When HgTe (sphalerite, F-43m) is measured, the density is 8.0855 g/cm³ (298 K, X-ray density). According to r2SCAN, wurtzite HgTe (space group P63mc) has a length of lattice vector a of 4.641 angstrom, a c-axis lattice parameter of 7.624 angstrom, a density ρ of 7.664 g cm⁻³, an average distance from each atom to its closest neighbor of 2.846 angstrom and an average nearest-neighbor distance around Hg (CN = 4) of 2.848 angstrom.
As measured, ZrTe (P-6m2) has a = 3.763, c = 3.862 Å (diffraction). At the r2SCAN level, ZrTe (space group P-6m2) shows a length of lattice vector a of 3.806 angstrom, a c-axis lattice parameter of 3.868 angstrom, a density ρ of 7.488 g cm⁻³, an average distance from each atom to its closest neighbor of 2.927 angstrom, a d_min(Zr–first shell) of 2.927 angstrom and a distance from Zr to its farthest first-shell neighbor of 2.927 angstrom.
At the r2SCAN level, In2SnPb (space group I-4m2) (-2% uniaxial strain along [010]) shows a length of lattice vector a of 4.994 angstrom, a c-axis lattice parameter of 8.970 angstrom, a density ρ of 8.252 g cm⁻³, an average distance from each atom to its closest neighbor of 3.356 angstrom, a d_min(In–first shell) of 3.356 angstrom and a distance from In to its farthest first-shell neighbor of 3.588 angstrom.
At the HSE06 level, LiZnP (space group Cmc21) shows a length of lattice vector a of 4.015 angstrom, a cell parameter along the b axis of 6.953 angstrom, a c-axis lattice parameter of 6.537 angstrom, a density ρ of 3.759 g cm⁻³, an average distance from each atom to its closest neighbor of 2.475 angstrom and an average nearest-neighbor distance around P (CN = 7) of 2.491 angstrom.
Experiment gives RbInMo2O8 (P-3m1) a = 5.817, c = 7.623 Å (diffraction). According to HSE06, RbInMo2O8 (space group P-3m1) has a length of lattice vector a of 5.855 angstrom, a c-axis lattice parameter of 7.814 angstrom, a density ρ of 3.723 g cm⁻³ and an average distance from each atom to its closest neighbor of 1.890 angstrom.
At the HSE06 level, Ca2ZrSnN4 (space group #10) shows a length of lattice vector a of 5.731 angstrom, a cell parameter along the b axis of 3.283 angstrom, a c-axis lattice parameter of 5.928 angstrom, a density ρ of 5.475 g cm⁻³, an average distance from each atom to its closest neighbor of 2.289 angstrom and a β angle of the conventional unit cell of 109.7 deg.
At the r2SCAN level, Ca2Mg3Pd2 (space group #12) (+1% isotropic strain within the (001) plane) shows a length of lattice vector a of 10.69 angstrom, a cell parameter along the b axis of 4.336 angstrom, a c-axis lattice parameter of 7.625 angstrom, a density ρ of 3.770 g cm⁻³, an average distance from each atom to its closest neighbor of 2.830 angstrom and a d_min(Ca–first shell) of 3.041 angstrom.
At the r2SCAN level, YNaSSe (space group #65) shows a length of lattice vector a of 9.198 angstrom, a cell parameter along the b axis of 10.43 angstrom, a c-axis lattice parameter of 3.998 angstrom, a density ρ of 3.862 g cm⁻³, an average distance from each atom to its closest neighbor of 2.737 angstrom and an average nearest-neighbor distance around Se (CN = 7) of 3.038 angstrom.
At the r2SCAN level, In2Ga3P4Sb (space group #160) (+0.8% isotropic strain within the (0001) plane) shows a length of lattice vector a of 4.115 angstrom, a c-axis lattice parameter of 49.95 angstrom, a density ρ of 4.655 g cm⁻³, an average distance from each atom to its closest neighbor of 2.449 angstrom, a d_min(In–first shell) of 2.535 angstrom and a distance from In to its farthest first-shell neighbor of 2.564 angstrom.
Measurements on NbO (cubic, Pm-3m) at ambient pressure find a density of 7.3 g/cm³ (theoretical density). Measurements on NbO (vacancy-ordered rocksalt (NbO), Pm-3m) at ambient pressure find a = 4.21 Å. At the r2SCAN level, NbO (niobium(II) oxide) (space group #221) (at a pressure of 2.5 GPa) shows a length of lattice vector a of 4.204 angstrom, a density ρ of 7.301 g cm⁻³, an average distance from each atom to its closest neighbor of 2.102 angstrom, a d_min(O–first shell) of 2.102 angstrom, a distance from O to its farthest first-shell neighbor of 2.102 angstrom and a relative volume change of -0.933 %.
At the rVV10 level, SnGeO2 (space group #99) shows a length of lattice vector a of 3.776 angstrom, a c-axis lattice parameter of 4.711 angstrom, a density ρ of 5.520 g cm⁻³, an average distance from each atom to its closest neighbor of 2.164 angstrom, a d_min(Sn–first shell) of 2.248 angstrom and a distance from Sn to its farthest first-shell neighbor of 2.248 angstrom.
At the r2SCAN level, NbCuNi6 (space group #65) (at a pressure of 4 GPa) shows a length of lattice vector a of 5.068 angstrom, a cell parameter along the b axis of 6.964 angstrom, a c-axis lattice parameter of 5.073 angstrom, a density ρ of 9.435 g cm⁻³, an average distance from each atom to its closest neighbor of 2.474 angstrom and a d_min(Cu–first shell) of 2.477 angstrom.
Experimentally, MgCu2SiS4 (Pmn21) has a = 7.563, b = 6.448, c = 6.179 Å (293 K, diffraction, on the paper's own axes). Experimentally, unstrained MgCu2SiS4 (orthorhombic, Pmn21) has a density of 3.392 g/cm³ (from X-ray cell). According to r2SCAN, wurtz-stannite MgCu2SiS4 (+1.5% isotropic strain within the (001) plane) has a length of lattice vector a of 7.656 angstrom, a cell parameter along the b axis of 6.502 angstrom, a c-axis lattice parameter of 6.107 angstrom, a density ρ of 3.361 g cm⁻³, an average distance from each atom to its closest neighbor of 2.224 angstrom and a d_min(Cu–first shell) of 2.296 angstrom.
According to r2SCAN, AgCu6In (space group #187) has a length of lattice vector a of 5.360 angstrom, a c-axis lattice parameter of 4.302 angstrom, a density ρ of 9.370 g cm⁻³ and an average distance from each atom to its closest neighbor of 2.579 angstrom.
Measurements on Bi2WO6 (Aea2) find a = 5.461 Å (nanostructure, powder XRD, on the paper's own axes). Measurements on unstrained Bi2WO6 (Pca21) find a density of 9.5 g/cm³. According to r2SCAN, Bi2WO6 (space group Aea2) (-1.5% uniaxial strain along [010]) has a length of lattice vector a of 5.522 angstrom, a cell parameter along the b axis of 16.31 angstrom, a c-axis lattice parameter of 5.529 angstrom, a density ρ of 9.305 g cm⁻³, an average distance from each atom to its closest neighbor of 1.980 angstrom and a distance from O to its farthest first-shell neighbor of 2.769 angstrom.
According to r2SCAN, InGa3Al2P6 (space group #156) has a length of lattice vector a of 3.900 angstrom, a c-axis lattice parameter of 19.34 angstrom, a density ρ of 3.675 g cm⁻³ and an average distance from each atom to its closest neighbor of 2.381 angstrom.
Measurements on unstrained Pd3In (I4/mmm) find a = 4.1, c = 7.476 Å. At the r2SCAN level, D022 Pd3In (uniaxial strain ε = +2.25% along [110]) shows a length of lattice vector a of 4.172 angstrom, a c-axis lattice parameter of 7.387 angstrom, a density ρ of 11.22 g cm⁻³, an average distance from each atom to its closest neighbor of 2.786 angstrom, a d_min(In–first shell) of 2.786 angstrom and a distance from In to its farthest first-shell neighbor of 2.981 angstrom.
Experimentally, unstrained NiSi2 (C1 (CaF2 type), Fm-3m) has a = 5.41 Å. Experimentally, unstrained NiSi2 (cubic, Fm-3m) has a density of 4.89 g/cm³. According to r2SCAN, NiSi2 (space group Fm-3m) (+2.4% biaxial strain in the (111) plane) has a length of lattice vector a of 5.443 angstrom, a density ρ of 4.735 g cm⁻³, an average distance from each atom to its closest neighbor of 2.324 angstrom, a d_min(Si–first shell) of 2.324 angstrom, a distance from Si to its farthest first-shell neighbor of 2.368 angstrom and an out-of-plane strain normal to (111) of -1.523 %.
According to r2SCAN, SrCa3Zn2 (space group P4mm) has a length of lattice vector a of 3.770 angstrom, a c-axis lattice parameter of 13.51 angstrom, a density ρ of 2.929 g cm⁻³ and an average distance from each atom to its closest neighbor of 3.200 angstrom.
At the r2SCAN level, MoN2 (molybdenum dinitride) (space group #187) (at a pressure of 8 GPa) shows a length of lattice vector a of 2.883 angstrom, a c-axis lattice parameter of 3.865 angstrom, a density ρ of 7.401 g cm⁻³, an average distance from each atom to its closest neighbor of 1.615 angstrom, a d_min(Mo–first shell) of 2.075 angstrom and a distance from Mo to its farthest first-shell neighbor of 2.075 angstrom.
At the r2SCAN level, NbAl (space group #11) shows a length of lattice vector a of 2.906 angstrom, a cell parameter along the b axis of 4.547 angstrom, a c-axis lattice parameter of 5.081 angstrom, a density ρ of 5.967 g cm⁻³, an average distance from each atom to its closest neighbor of 2.708 angstrom and a β angle of the conventional unit cell of 96.31 deg.
According to r2SCAN, HfNbTi2C4 (space group #10) has a length of lattice vector a of 5.430 angstrom, a cell parameter along the b axis of 3.151 angstrom, a c-axis lattice parameter of 5.458 angstrom, a density ρ of 7.831 g cm⁻³, an average distance from each atom to its closest neighbor of 2.205 angstrom and a β angle of the conventional unit cell of 109.5 deg.
Experimentally, unstrained ScCuO2 (delafossite, R-3m) has a = 3.22, c = 17.099 Å. At the r2SCAN level, delafossite ScCuO2 (space group #166) (uniaxial strain ε = -3.6% along [0001]) shows a length of lattice vector a of 3.270 angstrom, a c-axis lattice parameter of 16.48 angstrom, a density ρ of 4.587 g cm⁻³, an average distance from each atom to its closest neighbor of 1.872 angstrom, a d_min(Sc–first shell) of 2.116 angstrom and a distance from Sc to its farthest first-shell neighbor of 2.116 angstrom.
According to PBEsol, MgLaMn2Al (space group #22) has a length of lattice vector a of 6.044 angstrom, a cell parameter along the b axis of 6.049 angstrom, a density ρ of 5.305 g cm⁻³, an average distance from each atom to its closest neighbor of 2.475 angstrom and an average nearest-neighbor distance around La (CN = 16) of 3.258 angstrom.